Calculations on tetragonal VMoCu2Al2 (P4mm) with r2SCAN+SOC yield an atomic volume of 13.7 Å3/atom.
With RS-DDH+SOC, we obtain for rhombohedral MgZn4Se2Te3 (R3m) a theoretical E_gap of 1.44 eV.
Calculations on trigonal Sc5YO9 (P31m) with PBEsol (remark: without LO-TO splitting) yield a highest-frequency Γ mode without LO–TO splitting of 621 cm^-1.
Calculations on orthorhombic Al3NbO7 (Cmcm) with r2SCAN yield a theoretical E_gap of 1.54 eV.
With r2SCAN, we obtain for monoclinic AgAlSnTe2S2 (C2) an average bond length from Te to its 3 closest atoms of 2.725 Å and an average bond length from S to its 3 closest atoms of 2.445 Å.
With HSE06, we obtain for LiZnH3 (R-3c) a theoretical E_gap of 3.43 eV.
With PET-MAD-S 1.6 (machine-learned potential), we obtain for hexagonal Mg3Sc (P6_3/mmc) an atomic volume of 22.9 Å3/atom.
With r2SCAN, we obtain for cubic BaSrCrTaO6 (F-43m) (remark: not the ground state) a maximum zone-centre vibrational frequency of the computational cell of 826.7 cm^-1, a largest single-site spin moment (m_max) of 2.523 Bohr magnetons and an energy of mixing ΔE_mix (reference states: Sr2CrTaO6 and Ba2CrTaO6, both in space group I4/m) of 7.920 meV per atom.
Calculations on tetragonal Ba2SrSnO (P4/mmm) with MACE-MPA-0 (machine-learned potential) yield a lowest zone-centre optic mode frequency (negative when imaginary) of 47.77 cm^-1.
With r2SCAN, we obtain for trigonal Ir2Ni (P-3m1) (under uniaxial strain of -2% in the [11-20] direction) (remark: without LO-TO splitting) a highest-frequency Γ mode without LO–TO splitting of 264 cm^-1.
Calculations on orthorhombic Ga2Al3P3As2 (Imm2) (under 3 GPa) with r2SCAN yield a lowest zone-centre optic mode frequency (negative when imaginary) of 83.03 cm^-1, an average high-frequency dielectric constant of 8.437 and a n_∞ (orientational average) of 2.905.
With HSE06+D3(BJ), we obtain for Sb2S2Se (R-3m) (at 1.5 GPa) a theoretical minimum direct energy gap of 0.527 eV. Experimentally, Sb2S2Se (alloy, Pnma) has a band gap of 1.42 eV (film, optical transmission).
With HSE06, we obtain for tetragonal ordered Ge0.5Si0.5C (P-4m2) (under 5 GPa) a theoretical minimum direct energy gap of 2.669 eV.
With PET-OMAD-S (machine-learned potential), we obtain for hexagonal TiZrSnC (P-6m2) (remark: without LO-TO splitting) a highest-frequency Γ mode without LO–TO splitting of 592 cm^-1.
With HISS, we obtain for trigonal Ti5NbC3N3 (P3m1) an electronic DOS in a window of about ±0.4 eV centered on the Fermi energy of 0.252 states/eV per atom.
With DD-r2SCANH, we obtain for pyrophyllite dehydroxylate (Al2Si4O11) a theoretical minimum direct energy gap of 8.808 eV.
With MACE-MPA-0 (machine-learned potential), we obtain for tetragonal Ir4NiAu (P4/mmm) an atomic volume of 14.5 Å3/atom.
With HSE06, we obtain for InAlBi2 (Pmmn) (on the lattice of InAlSb2) (remark: doubtful: it relaxed to a cell whose proportions differ from the given one's by over 8%; without LO-TO splitting) a highest-frequency Γ mode without LO–TO splitting of 252 cm^-1.
With PBEsol+DMFT, we obtain for tetragonal Mg2YCo2 (I4/mmm) a maximum long-time d-shell magnetic moment in the paramagnetic phase of 0.679 Bohr magnetons, a max. d-shell μ_inst of 1.470 Bohr magnetons and a quasiparticle mass enhancement factor m*/m_b of 2.493.
With BEEF-vdW, we obtain for SiGeS2Se2 (P21) a m_e* of 1.38 m₀.
Calculations on tetragonal MnPtO4 (I4_1md) with HSE06 (remark: not the ground state; doubtful) yield a theoretical E_gap of 0.53 eV.
Calculations on SnO2 (Pbca) (+1.5% biaxial strain in the (001) plane, other dimensions held) with rev-vdW-DF2 yield a theoretical E_gap of 0.58 eV. In the lab, unstrained SnO2 (tetragonal, P42/mnm) shows a band gap of 3.6 eV.
Calculations on tetragonal Zr2Pt2GaSb (I-42d) (under uniaxial strain of +0.8% in the [110] direction) with r2SCAN yield a theoretical E_gap of 1.17 eV.
With GAM, we obtain for tetragonal Ta2Nb (P4/nmm) a lowest zone-centre optic mode frequency (negative when imaginary) of 77.72 cm^-1.